First-principles data

the (10-10) MoN surface in P6₃/mmc (7.4 Å film) was studied in r2SCAN meta-GGA, where its density of states within about 0.2 eV of the Fermi level equals 0.560 states/eV per atom.
Within SevenNet-l3i5 (machine-learned potential), the neutral indium vacancy in rock-salt InN in Fm-3m (32-atom cell, N-rich) is found to have a defect formation energy of 3.6 eV.
Within MACE-MPA-0 (machine-learned potential), Ta₆CN₂ in P312 is found to have a bulk modulus of 295 GPa.
The (311) surface of AuGe2 in Fm-3m (9.3 Å film) was studied in DFT-LDA, where its work function equals 4.7 eV.
Within r2SCAN meta-GGA, cadmium-site silver in CdAl₂SO₃ in R-3m (1 in 4) is found to have a substitution energy of 2.3 eV.
Within SevenNet-l3i5 (machine-learned potential), the (001) rock-salt SnTe surface (12.8 Å film) is found to have a surface energy of 0.1 J/m2.
The (010) surface of InGa2Sb3 in Cm (6.7 Å film) was studied in SevenNet-0 (machine-learned potential), where its surface energy equals 0.3 J/m2.
Within HSE06 hybrid DFT, a sheet of SnPb2Ge3Se6 (remark: doubtful: it includes the strain energy of another functional's geometry) is found to have an energy of mixing from SnGeSe2 and PbGeSe2 as such sheets of -0.284 meV/atom.
Within DFT-LDA, β-Si₃N₄ is found to have a volume of 10 Å³/atom. In the lab, Si3N4 (P63/m) shows a volume of 10.40 Å³/atom (295 K, diffraction).
The neutral silicon vacancy (next to 3 Ni, 1 Pt and 5 Ti) in Ti₂PtNiSi₂ in Pmn2₁ (24-atom cell) was studied in r2SCAN meta-GGA, where its density of states within about 0.4 eV of the Fermi level equals 0.602 states/eV per atom.
Within DFT-LDA, Si7Ge in P-43m is found to have a volume of 20 Å³/atom.
the (010) Ta₂O₅ surface in Cmmm (13.0 Å film) was studied in PBE0@PBE, where its calculated band gap equals 3.5 eV. As measured, bulk Ta2O5 (phase not stated) has a band gap of 3.9 eV.
Li₂F in P-3m1 was studied in DFT (PBE), where its density of states within about 0.2 eV of the Fermi level equals 0.136 states/eV per atom.
Neutral antisite sulfur on the molybdenum sublattice (next to 6 S) in Mo₂S₃Se in P3m1 (24-atom cell, from the pure elements) was studied in PBE+D3(BJ), where its defect formation energy equals 6.2 eV.
Within DFT (PBE), the (11-20) surface of YSi2 in P6/mmm (4.1 Å film) is found to have a density of states within about 0.2 eV of the Fermi level of 0.833 states/eV per atom.
Mg2SnSiN4 in I-4 was studied in PET-OMat-S (machine-learned potential), where its lowest optical phonon at the zone centre (negative if imaginary) equals 220.5 cm⁻¹.
the (010) TiTa₂NbO₈ surface in Imm2 (10.3 Å film) was studied in HSE03 (remark: doubtful), where its net moment equals 0.1 μB/atom.
The (010) surface of HfZrO4 in P21/m (7.1 Å film) was studied in DFT (PBE), where its ionization energy equals 5.8 eV.
the (110) B2 CoGa surface (6.1 Å film) was studied in DFT (PBE), where its work function equals 4.8 eV.
Within EAM (force field), TaCo₂Ag in Fm-3m is found to have a volume of 14 Å³/atom.
C49 HfSi₂ in Cmcm was studied in DFT (PBEsol), where its lattice constant a equals 3.652 Å, its lattice constant b equals 14.37 Å and its lattice constant c equals 3.636 Å. As measured, HfSi2 (Cmcm) has a = 3.677, b = 14.55, c = 3.649 Å (X-ray diffraction, on the paper's own axes).
Hg₃In in Pmmn was studied in DFT (PBE), where its lattice constant a equals 5.629 Å, its lattice constant b equals 6.626 Å, its lattice constant c equals 5.839 Å, its density equals 10.93 g/cm³, its mean distance to the nearest neighbour equals 3.310 Å and its shortest distance between two atoms equals 3.307 Å.
Within BLYP, Ca₂Mg₂OF₆ in Pmmn (remark: doubtful: it includes the strain energy of another functional's geometry) is found to have an energy of formation of -3.6 eV/atom.
A (111) thin film of Mg₂Si (about 15 Å thick, with Be for the outermost Mg) was studied in DFT (PBEsol), where its mean distance to the nearest neighbour equals 2.682 Å, its height between the outermost atoms equals 11.36 Å and its distance from a replaced site to the nearest atom of the rest of the film equals 2.584 Å.
Within PBEsol+D3(BJ), the (110) chalcopyrite CdSnAs₂ surface (4.3 Å film) (remark: doubtful: it includes the strain energy of another functional's geometry) is found to have a surface energy of 0.7 J/m2.
the (110) HP3-SiS₂ surface (9.5 Å film) was studied in PBE+D3, where its calculated band gap equals 2.4 eV.
Within DFT (PBE), the (10-10) NiAs-type CrTe surface (7.2 Å film) is found to have a net moment of 2.0 μB/atom.
Within DFT-LDA, the neutral antimony vacancy in a sheet of AsSbSTe₂ (under +1.6% of biaxial strain in its plane, 35-atom cell) (remark: doubtful) is found to have a work function of 6.1 eV.
Within PET-OMAD-S (machine-learned potential), tantalum-site niobium in TiWTaC₃ in I4mm (1 in 5) is found to have a substitution energy of 0.2 eV.
the (10-10) LuF₃ surface in P-3m1 (10.1 Å film) was studied in HSE06@PBE, where its ionization energy equals 11.1 eV.
Within DFT (PBE), a neutral N vacancy in Ta3CN2 in P-6m2 (24-atom cell, from the pure elements) is found to have a defect formation energy of 3.8 eV.
Bi₂SSeTe in R3m was studied in PBE+D3(BJ), where its lattice constant a equals 4.168 Å, its lattice constant c equals 28.58 Å, its density equals 7.605 g/cm³, its mean distance to the nearest neighbour equals 2.946 Å and its mean spacing of the layers equals 9.527 Å.